formula	space group	system	method	volume [Å3/atom]	expt.
rhombohedral MgNiFeRuO6	R3	-	r2SCAN meta-GGA	10.1	-
triclinic TlYNbO2	P1	-	r2SCAN meta-GGA	18.2	-
monoclinic Y2FeS5	P2_1/c	-	r2SCAN+rVV10	19.5	-
Li2CuScN2	R-3m	-	DFT (PBEsol)	10.1	-
ZrCO4	P-1	-	r2SCAN+rVV10	12.6	-
tetragonal Ce2YH6	I4/mmm	-	r2SCAN meta-GGA	13.3	-
tetragonal TiTa5Mn6C2	I4_1md	-	r2SCAN meta-GGA	13.9	-
tetragonal Pd5TlGe	P4/mmm	-	r2SCAN meta-GGA	16.4	-
monoclinic Sc2Sn3N4	P2_1/m	-	r2SCAN+rVV10	15.1	-
orthorhombic FeCoAl4	F222	-	r2SCAN meta-GGA	12.8	-
MgGeO2(OH)2	P21	-	HSE06+D3	7.7	-
tetragonal Bi2InO2S2Cl	I4mm	-	r2SCAN+rVV10	19.2	-
InIrO	R-3	no spin	r2SCAN meta-GGA	15.0	-
AuSiNS	P21/c	-	r2SCAN+rVV10	16.7	-
orthorhombic Au2AgGa	Pmma	-	DFT (PBEsol)	17.0	-
monoclinic AlRuVO5	P2_1/c	-	r2SCAN+U	9.7	-
orthorhombic Zn2S3	I2_12_12_1	-	r2SCAN+rVV10	20.8	-
rhombohedral Al3NbO6	R-3	-	r2SCAN meta-GGA	9.3	-
monoclinic RbCuCoO2	P2/c	-	r2SCAN+U	16.3	-
trigonal ZrIr4S8	P-3m1	-	r2SCAN+rVV10	18.5	-
α-PbF2	Pnma	-	r2SCAN meta-GGA	16.0	volume 16.01 Å³/atom (diffraction)
cubic YCr	Pm-3m	-	r2SCAN meta-GGA	24.3	-
monoclinic Y3InN4	P2/c	-	r2SCAN meta-GGA	14.2	-
NbWCo	Imma	-	r2SCAN meta-GGA	15.2	-
Cu8GeSi3O16	C222	-	r2SCAN+U	10.3	-
orthorhombic AgGaSiO5	Pnnm	-	r2SCAN meta-GGA	12.9	-
monoclinic AgTcO(AsO4)	C2/c	-	r2SCAN meta-GGA	12.6	-
orthorhombic Ba3P2F4	C222	-	r2SCANh	23.4	-
orthorhombic Ge5C2F2	Cmcm	-	r2SCAN+rVV10	15.9	-
orthorhombic Co4BeSi8	Cmmm	-	r2SCAN meta-GGA	11.8	-
BeGe2Sb2	C2/m	-	r2SCAN meta-GGA	24.8	-
tetragonal LiCa4AuSi2	I4/mcm	-	r2SCAN meta-GGA	23.7	-